First-principles data

- orthorhombic Lu<sub>3</sub>NbO<sub>7</sub> (space group No. 63): HSE06@PBE calculated direct band gap 4.854 eV [experiment: Lu3NbO7 (alloy, Fm-3m): band gap = 3.8 eV (absorption edge in optical transmission)]
- monoclinic CuCrO<sub>2</sub> (space group No. 12): DFT-r2SCAN max. Γ phonon freq. (computed cell) 700.2 cm⁻¹, maximum spin magnetic moment on a single atom 2.408 Bohr magnetons [experiment: CuCrO2 (R-3m): ordered moment = 2.8 μB (for Cr, give or take 0.2, the largest moment of an elliptical helix, at 5 K, by neutron diffraction, on a single crystal)]
- hexagonal CoNbSe<sub>4</sub> (space group No. 187): DFT-r2SCAN calculated electronic band gap 0.00 eV
- tetragonal Mn<sub>2</sub>FeCo (space group No. 99): DFT-PBEsol mean density of states in a window of roughly ±0.2 eV centred on E<sub>F</sub> 1.002 states/eV per atom, mean carrier speed at the Fermi energy 1.848 10⁵ m/s, spin polarisation near the Fermi level 54.88 %, maximum spin magnetic moment on a single atom 2.567 Bohr magnetons
- tetragonal Ca<sub>2</sub>ZnN<sub>2</sub> (space group No. 139), +2.4% uniaxial strain along [110], other dimensions held: PET-MAD-S 1.6 (machine-learned potential) E<sub>strain</sub> 3.850 meV/atom, tension-positive uniaxial stress 3.093 GPa
- tetragonal SrBaPb<sub>2</sub>S<sub>6</sub> (space group No. 121): DFT (LDA) (remark: doubtful) mean density of states in a window of roughly ±0.2 eV centred on E<sub>F</sub> 0.062 states/eV per atom
- tetragonal BaAl<sub>2</sub>Te<sub>4</sub> (space group No. 97): PET-OMat-S (machine-learned potential) (remark: without LO-TO splitting) highest-frequency Γ mode without LO–TO splitting 341 cm⁻¹
- PtCu2Al (space group P2/m): EAM (force field) (remark: doubtful: it relaxed to a cell whose proportions differ from the given one's by over 8%) lowest Γ-point phonon frequency excluding acoustic modes (imaginary reported as negative) 63.68 cm⁻¹
- In2Al5As5Sb2 (space group R3m), +1% biaxial strain in the (0001) plane: DFT-PBE calculated direct band gap 0.226 eV
- monoclinic Ba<sub>2</sub>BiPbN<sub>6</sub> (space group No. 12), on the lattice of Ba2BiPbO6: revPBE mean density of states in a window of roughly ±0.2 eV centred on E<sub>F</sub> 1.235 states/eV per atom
- monoclinic Zr<sub>2</sub>TiPtSi<sub>4</sub> (space group No. 6): DFT-r2SCAN min. Ti–1NN distance 2.657 angstrom, maximum first-shell Ti–neighbour separation r<sub>max</sub> 3.304 angstrom
- tetragonal La<sub>4</sub>MnFe<sub>3</sub>Si<sub>4</sub> (space group No. 115): MACE-MPA-0 (machine-learned potential) elastic stiffness coefficient c<sub>44</sub> 15.29 GPa, Poisson's ratio (Hill) 0.264, polycrystalline longitudinal elastic wave velocity v<sub>l</sub> 3.722 km s⁻¹, transverse acoustic velocity v<sub>T</sub> in polycrystalline form 2.108 km s⁻¹, Θ<sub>D</sub> (elastic) 257.9 K
- tetragonal CaCdF<sub>4</sub> (space group No. 123), -0.8% biaxial strain in the (100) plane: DFT-HSE06 calculated direct band gap 6.409 eV
- hexagonal ZrN (space group No. 194), +0.75% biaxial strain in the (10-10) plane: PET-OMat-S (machine-learned potential) (remark: without LO-TO splitting) highest-frequency Γ mode without LO–TO splitting 606 cm⁻¹
- MnPt2Al (space group Fm-3m): revPBE (remark: doubtful: it includes the strain energy of another functional's geometry) heat of formation -0.68 eV atom⁻¹
- monoclinic Ta<sub>2</sub>TiVC<sub>4</sub> (space group No. 10), -1% biaxial strain in the (010) plane: DFT-PBEsol maximum first-shell Ta–neighbour separation r<sub>max</sub> 2.199 angstrom, (010) out-of-plane strain 0.583 %
- tetragonal ScBa<sub>2</sub>BiO<sub>6</sub> (space group No. 123), P4/mmm order with 33% unlike pairs: DFT-PBEsol mean atomic volume 14.8 Å³/atom
- MgCdF4 (space group Cmmm), -0.5% biaxial strain in the (001) plane: DFT-PBEsol calculated direct band gap 4.337 eV
- WMoCuAl5 (space group P4/mmm), +3% biaxial strain in the (110) plane: DFT-PBE a 3.821 angstrom, unit-cell edge length c 8.540 angstrom, crystallographic density D<sub>x</sub> 6.373 g/cm³, mean distance to the closest neighbouring atom 2.651 angstrom, min. W–1NN distance 2.651 angstrom, maximum first-shell W–neighbour separation r<sub>max</sub> 2.784 angstrom
- rhombohedral LaYLuScO<sub>6</sub> (space group No. 146): DFT-PBEsol effective mass of electrons 0.58 mₑ
- monoclinic SbNbO<sub>4</sub> (space group No. 14): DFT-PBEsol smallest separation between any niobium atom and another atom 1.826 angstrom
- beta-brass (CuZn) (space group Pm-3m): PET-MAD-S 1.6 (machine-learned potential) mean atomic volume 12.4 Å³/atom [experiment: volume = 12.77 Å³/atom (diffraction)]
- tetragonal Li<sub>4</sub>AgI<sub>5</sub> (space group No. 139): DFT-r2SCAN reciprocal of the direction-averaged inverse hole effective mass 0.493 mₑ
- orthorhombic Rb<sub>2</sub>VPAs (space group No. 71), at 4.5 GPa: DFT-PBE total magnetic moment per atom 0.40 μB per atom
- edgarbaileyite (Hg<sub>6</sub>Si<sub>2</sub>O<sub>7</sub>), -1.6% uniaxial strain along [100]: PBE+D3(BJ) calculated electronic band gap 1.42 eV
- monoclinic RbGeI<sub>3</sub> (space group No. 11): DFT-PBE mean atomic volume 46.3 Å³/atom [experiment: RbGeI3 (Pm-3m): volume = 43.07 Å³/atom (diffraction)]
- monoclinic CdSnGe<sub>2</sub>O<sub>7</sub> (space group No. 5): GW (G0W0@PBEsol) calculated electronic band gap 3.73 eV
- Ni4GeSi3 (space group R3), +1% biaxial strain in the (0001) plane, other dimensions held: DFT-PBE mean distance to the closest neighbouring atom 2.399 angstrom, min. Ge–1NN distance 2.456 angstrom, maximum first-shell Ge–neighbour separation r<sub>max</sub> 2.526 angstrom
- Na3YV2O8 (space group P-3m1): PBE+U a 5.915 angstrom, unit-cell edge length c 7.038 angstrom
- rhombohedral LaIr<sub>3</sub> (space group No. 166), -1.6% biaxial strain in the (0001) plane: DFT-PBEsol mean atomic volume 17.8 Å³/atom
- rhombohedral YScAl<sub>2</sub>N<sub>4</sub> (space group No. 166): DFT-PBEsol (remark: doubtful: the gap is so narrow that the bands may be inverted) reciprocal of the direction-averaged inverse hole effective mass 0.408 mₑ
- monoclinic In<sub>4</sub>Ga<sub>2</sub>P<sub>3</sub>As<sub>3</sub> (space group No. 8): DFT-PBEsol heat of formation -0.23 eV atom⁻¹